{"compound": "InTe", "space_group": "R3m", "system": "-4.5% biaxial strain in the (0001) plane", "method": "r2SCAN+D3(BJ)", "volume per atom [Å³/atom]": 33.9, "measured": "unstrained InTe (Fm-3m): volume 29.22 Å³/atom (diffraction)"}
{"compound": "Ba2CdAs2", "space_group": "Cmc21, no. 36", "method": "r2SCAN+SOC", "volume per atom [Å³/atom]": 32.9, "measured": "volume 32.18 Å³/atom (150 K, diffraction)"}
{"compound": "Ce4Mn4Si3Ge", "space_group": "I4mm, no. 107", "method": "PET-OMat-S (machine-learned potential)", "volume per atom [Å³/atom]": 18.8}
{"compound": "Cd3PBr2Cl", "space_group": "Pm, no. 6", "method": "r²SCAN", "volume per atom [Å³/atom]": 32.9}
{"compound": "Y3Ru2Au", "space_group": "P4/mmm, no. 123", "system": "uniaxially strained by -1.5% along [100]", "method": "r2SCAN+rVV10", "volume per atom [Å³/atom]": 20.3}
{"compound": "NiAuIn2", "space_group": "P-3m1", "method": "BEEF-vdW", "volume per atom [Å³/atom]": 21.1}
{"compound": "wurtzite-stannite Cu2CdSiS4", "method": "SevenNet-0 (machine-learned potential)", "volume per atom [Å³/atom]": 19.6, "measured": "volume 19.24 Å³/atom (diffraction)"}
{"compound": "Sm6IrO12", "space_group": "R-3", "method": "SevenNet-0 (machine-learned potential)", "volume per atom [Å³/atom]": 14.8}
{"compound": "SnSiC", "space_group": "Imm2, no. 44", "method": "r2SCAN+D3(BJ)", "volume per atom [Å³/atom]": 17.0}
{"compound": "KNa2Au3BiSb", "space_group": "R3m, no. 160", "method": "PET-OMat-S+D3(BJ) (machine-learned potential)", "volume per atom [Å³/atom]": 25.6}
{"compound": "HfZr2TiO8", "space_group": "Pm", "system": "+3% biaxial strain in the (001) plane", "method": "GGA-PBEsol", "volume per atom [Å³/atom]": 20.0}
{"compound": "Ta2W2Se6TeS", "space_group": "Cm", "method": "HSE06+D3(BJ)", "volume per atom [Å³/atom]": 19.9}
{"compound": "MgSn2Sb2", "space_group": "Cmc21", "method": "vdW-DF3-opt2", "volume per atom [Å³/atom]": 28.6}
{"compound": "Cs2HfBr4I2", "space_group": "I4/mmm, no. 139", "method": "r²SCAN", "volume per atom [Å³/atom]": 40.0}
{"compound": "Mo2CrMn3", "space_group": "R-3m", "system": "+1% biaxial strain in the (0001) plane", "method": "r2SCAN+rVV10", "volume per atom [Å³/atom]": 12.4}
{"compound": "HfZr2", "space_group": "P6/mmm, no. 191", "method": "TM", "volume per atom [Å³/atom]": 22.3}